Simulation summary

* CaBiO3 (11-20) (R3): r²SCAN+rVV10 semilocal electron affinity 3.80 eV, semilocal ionisation energy 5.85 eV
* ZrCuGa2 (P4/mmm): DFT-r2SCAN density 7.64 g/cm³, energy above competing phases 24 meV/atom, cohesive energy 4.28 eV/atom, states at Fermi level 0.32 per eV per atom
* BaVN2 (Cmce): r²SCAN+rVV10 density 5.50 g/cm³, energy above competing phases 35 meV/atom, cohesive energy 5.52 eV/atom
* Zr4Zn2O (Fd-3m), (311) surface: DFT-r2SCAN surface energy 1.85 J/m²
* HfBe2 (P6/mmm): DFT-r2SCAN volume 13.1 Å³ per atom
* Cu2HfSe3 (C2/m): r²SCAN+rVV10 volume 20.4 Å³ per atom
* Zn8Ge8Sb15Se (C2): HSEsol net magnetic moment 0.00 μB per atom
* NiWO4 (P2_1/c): r²SCAN+U+rVV10 bulk modulus 195 GPa [measured: NiWO4 (monoclinic wolframite, P2/c): bulk modulus 137 GPa (powder, high-pressure synchrotron XRD)]
* Au3Sn (213) (I4/mmm): DFT-r2SCAN surface energy 0.44 J/m²
* Ag8CoSn3Te4S8 (011) (Fmm2): DFT-r2SCAN surface energy 0.31 J/m²
* Th2CI3 (C2/m), (40-3) surface: r²SCAN+D4 surface energy 0.14 J/m²
* CaCu3MnRu3O12 (10-11) (R-3): DFT-r2SCAN adsorption energy of whole H2O in r2SCAN -0.95 eV
* SnSb3 (R-3m): DFT-r2SCAN density 6.51 g/cm³, energy above competing phases 18 meV/atom, cohesive energy 2.72 eV/atom, states at Fermi level 0.27 per eV per atom
* La12Ni23Rh36Be (P-6m2): DFT-PBEsol density 9.93 g/cm³, energy above competing phases 16 meV/atom, states at Fermi level 0.98 per eV per atom
* C15 YIr2 (311): DFT-r2SCAN adsorption energy of whole N2 in r2SCAN -1.46 eV
* NaSr3RuO6 (R-3c): DFT-r2SCAN net magnetic moment 0.00 μB per atom